With PBE, we obtain for YMnGa (#129) a largest local moment of 3.14 μB, a magnetization of 0.00 T, an unsigned degree of spin polarisation at EF of 0.0 % and an energy gain of the FM state over the most stable alternative spin configuration of -75 meV per magnetic atom.
Calculations on CoMnF4 (#8) with r²SCAN+U yield a largest local moment of 4.27 μB, a magnetization of 0.00 T and an energy gain of the FM state over the most stable alternative spin configuration of -14.3 meV per magnetic atom.
Calculations on super-tetragonal BiFeO3 with r²SCAN+rVV10 yield a largest local moment of 3.60 μB, a magnetization of 0.00 T and an energy gain of the FM state over the most stable alternative spin configuration of -202 meV per magnetic atom. In the lab, BiFeO3 (R3c) shows an ordered moment of 3.8 μB (for Fe, approximate) and a saturation magnetisation of 0.0146 T (nanostructure, 300 K, weak ferromagnetism, nanocrystalline film, from hysteresis loop).
With r²SCAN+U+rVV10, we obtain for CuMoCl4 (#63) a largest local moment of 2.13 μB, a magnetization of 0.00 T and an energy gain of the FM state over the most stable alternative spin configuration of -5 meV per magnetic atom.
Calculations on LiCrVTe3 (#148) with r²SCAN+rVV10 yield a largest local moment of 3.36 μB, a magnetization of 0.52 T and an energy gain of the FM state over the most stable alternative spin configuration of 19 meV per magnetic atom.
With r2SCAN, we obtain for pentlandite-type Co8RuS8 a largest local moment of 0.63 μB, a magnetization of 0.00 T, an unsigned degree of spin polarisation at EF of 0.0 % and an energy gain of the FM state over the most stable alternative spin configuration of -9 meV per magnetic atom.
Calculations on U2Ga2Te (#166) with PBE yield a largest local moment of 2.38 μB, a magnetization of 0.53 T, an unsigned degree of spin polarisation at EF of 79 % and an energy gain of the FM state over the most stable alternative spin configuration of 14 meV per magnetic atom.
With r²SCAN+U, we obtain for Li5Ni13O18 (#12) (remark: the magnetic order is undecided) a largest local moment of 1.67 μB, a magnetization of 0.18 T, an unsigned degree of spin polarisation at EF of 95 % and an energy gain of the FM state over the most stable alternative spin configuration of -46 meV per magnetic atom.
With PBE, we obtain for CuCoS4 (#14) a largest local moment of 0.40 μB, a magnetization of 0.05 T, an unsigned degree of spin polarisation at EF of 53 % and an energy gain of the FM state over the most stable alternative spin configuration of 4 meV per magnetic atom.
With r²SCAN+rVV10, we obtain for Co2NbSn (Fm-3m) a largest local moment of 1.44 μB, a magnetization of 0.60 T, an unsigned degree of spin polarisation at EF of 92 % and an energy gain of the FM state over the most stable alternative spin configuration of 83 meV per magnetic atom. In experiments on it, the saturation moment per atom is 0.13 μB (L2_1).
Calculations on CaTi2O4 (#63) with r²SCAN+U+rVV10 yield a largest local moment of 0.63 μB, a magnetization of 0.00 T and an energy gain of the FM state over the most stable alternative spin configuration of -116 meV per magnetic atom.
With r2SCAN, we obtain for NaFeS2 (#1) a largest local moment of 3.53 μB and a magnetization of 0.00 T.
With r2SCAN, we obtain for Li2MnAgP2 (#122) a largest local moment of 3.80 μB, a magnetization of 0.47 T, an unsigned degree of spin polarisation at EF of 100 % and an energy gain of the FM state over the most stable alternative spin configuration of 83 meV per magnetic atom.
Calculations on Ruddlesden-Popper Sr4Fe3O10 with r2SCAN (remark: the magnetic order is undecided) yield a largest local moment of 3.29 μB, a magnetization of 0.67 T, an unsigned degree of spin polarisation at EF of 42 % and an energy gain of the FM state over the most stable alternative spin configuration of 1 meV per magnetic atom.
With r2SCAN, we obtain for Sr2NiFeO6 (Fm-3m) a largest local moment of 2.83 μB, a magnetization of 0.47 T, an unsigned degree of spin polarisation at EF of 45 % and an energy gain of the FM state over the most stable alternative spin configuration of 54 meV per magnetic atom. In experiments on SrFe0.5Ni0.5O3 (alloy, Pm-3m), the saturation moment per atom is 0.36 μB (5 K, SQUID magnetometry).
With r2SCAN, we obtain for CuBrCl (#8) a largest local moment of 0.52 μB, a magnetization of 0.00 T and an energy gain of the FM state over the most stable alternative spin configuration of -20 meV per magnetic atom.